When AlB2N2P in I-4m2 is calculated with DFT-PBEsol (remark: doubtful), the average ε_∞ is 7.411, the directionally averaged lattice thermal conductivity κ_L at 300 K is 68.42 W m⁻¹ K⁻¹, the κ_L (⊥ c, 300 K) is 76.17 W m⁻¹ K⁻¹, the lattice thermal conductivity in the c direction at 300 K is 52.92 W m⁻¹ K⁻¹, the mean phonon thermal conductivity κ_ph at 300 K, excluding phonon-isotope scattering is 70.34 W m⁻¹ K⁻¹ and the orientationally averaged refractive index in the long-wavelength limit is 2.722. We ran SCAN+rVV10 on TaZrWMo in P4mm and found that its mean density of states in a window of roughly ±0.2 eV centred on E_F is 1.129 states/eV per atom and its ⟨v_F⟩ is 4.929 10⁵ m/s. We ran BEEF-vdW on Mg2La2Pd in I4/mmm, #139 (remark: doubtful) and found that its mean density of states in a window of roughly ±0.2 eV centred on E_F is 0.921 states/eV per atom. When GaAlSe3 in R3c (on the lattice of GaAlS3) is calculated with DFT-r2SCAN, the ⟨d_NN⟩ is 2.379 Å and the mean Se-site bond distance (CN = 4) is 2.441 Å. We ran DFT-r2SCAN on BaSrLa2F10 in C2 and found that its average bond length from Ba to its 8 closest atoms is 2.715 Å and its average bond length from Sr to its 8 closest atoms is 2.617 Å. When Mn2CoSn in F-43m, #216 is calculated with SCAN, the net spin moment is 2.26 μB/atom. In the lab, Mn2CoSn (F-43m) shows a saturation moment per atom of 0.745 μB (polycrystal, 5 K, SQUID). We ran DFT-HSE06 on AuBS2 in I-42d, #122 and found that its m_e* is 0.24 m_0. We ran DFT-PBEsol on CuGa2AsS2 in I-4m2, #119 (under uniaxial strain of -2% in the [100] direction) (remark: without LO-TO splitting) and found that its highest phonon wavenumber at q = 0 (without LO–TO splitting) is 350 cm-1. When SrSnHgO2I2 in Cm, #8 is calculated with DFT-HSE06, the calculated energy gap is 2.81 eV. When Ba2CuO3 in Immm (+1% uniaxial strain along [001]) is calculated with DFT-HSE06, the mean density of states in a window of roughly ±0.2 eV centred on E_F is 0.089 states/eV per atom, the strain energy per atom is 0.612 meV/atom and the uniaxial stress (tension positive) is 1.077 GPa. We ran MS1 on Ti2CSb in R-3m, #166 and found that its volume per atom is 15.1 A^3/atom. When Mg5ZnO6 in P-6m2, #187 is calculated with DFT-r2SCAN, the calculated energy gap is 3.27 eV. We ran M05 on InAl2P3 in Imm2, #44 (under biaxial strain of +1.2% in the (001) plane) and found that its calculated energy gap is 3.17 eV. When Ag2InF5 in Immm, #71 is calculated with DFT (LDA) (remark: doubtful), the directionally averaged hole effective mass (harmonic mean) is 3.555 m_0. When Ag3Pt5 in Amm2 (on the lattice of Ag3Au5) is calculated with DFT-PBEsol, the mean density of states in a window of roughly ±0.2 eV centred on E_F is 0.836 states/eV per atom. We ran RPA@PBEsol on NiPtH6 in R-3, #148 (remark: doubtful: it includes the strain energy of another functional's geometry) and found that its formation energy per atom is 0.26 eV atom⁻¹. When WSi in P213, #198 is calculated with SCAN, the mean density of states in a window of roughly ±0.2 eV centred on E_F is 0.529 states/eV per atom. When Co2PtNi in I4/mmm, #139 (under biaxial strain of -1% in the (100) plane) is calculated with DFT-HSE06, the volume per atom is 12.9 A^3/atom. When TlAlS2 in I4/mcm is calculated with PET-OMat-S (machine-learned potential), the lowest zone-centre optic mode frequency (negative when imaginary) is -50.40 cm-1. We ran DFT-PBEsol on ordered Mg0.25Zn0.75S in P-4m2, #115 and found that its formation energy per atom is -0.96 eV atom⁻¹. We ran r2SCAN+rVV10 on CaFeBiHfO6 in R3, #146 (remark: not the ground state) and found that its calculated energy gap is 1.55 eV. We ran DFT-PBEsol on ordered Sc0.5Al0.5N in P3m1, #156 and found that its ρ_calc is 3.392 g/cm³, its ⟨d_NN⟩ is 1.940 Å, its unit-cell edge length a is 3.328 Å, its lattice constant c is 5.102 Å and its mean Sc-site bond distance (CN = 4) is 2.046 Å. We ran DFT-r2SCAN on reidite (ZrSiO4) in I41/a (at 15 GPa) (remark: without LO-TO splitting) and found that its highest phonon wavenumber at q = 0 (without LO–TO splitting) is 951 cm-1. Measurements on ZrSiO4 (I41/a) at ambient pressure find a highest zone-centre phonon of 887 cm⁻¹ (298 K, Raman). We ran WC on VAgAl2 in P4/mmm and found that its mean density of states in a window of roughly ±0.2 eV centred on E_F is 0.408 states/eV per atom. When SrThBr6 in C2/m is calculated with HSE06+D3(BJ), the volume per atom is 36.3 A^3/atom. When Hf2GaC in R-3m, #166 is calculated with DFT-PBEsol (remark: without LO-TO splitting), the highest phonon wavenumber at q = 0 (without LO–TO splitting) is 606 cm-1. When NbMoPd in P4/nmm, #129 (under biaxial strain of +1% in the (001) plane) is calculated with DFT-PBEsol, the lowest zone-centre optic mode frequency (negative when imaginary) is 100.9 cm-1. We ran DFT-r2SCAN on Ni4Mg3In5 in P-43m (on the lattice of Pt4Mg3In5) and found that its ⟨d_NN⟩ is 2.731 Å and its mean Ni-site bond distance (CN = 8) is 2.747 Å. When HfTiGe2O8 in Cmmm, #65 is calculated with DFT-HSE06, the calculated energy gap is 3.10 eV. When Mg2Zn2OTe3 in Cm, #8 is calculated with DFT-r2SCAN, the ρ_calc is 4.799 g/cm³, the ⟨d_NN⟩ is 2.310 Å, the unit-cell edge length a is 14.02 Å, the lattice parameter b is 4.240 Å, the lattice constant c is 6.987 Å and the cell angle beta (conventional cell) is 105.6 degrees. When Pd2ZnAl in P4/mmm, #123 is calculated with PET-OMat-S (machine-learned potential), the elastic stiffness coefficient c44 is 72.45 GPa and the Poisson's ratio from the Hill-averaged bulk and shear moduli is 0.404. When NiPt5Fe2 in I4/mmm, #139 (under biaxial strain of -3.6% in the (001) plane) is calculated with DFT-HSE06, the net spin moment is 1.35 μB/atom.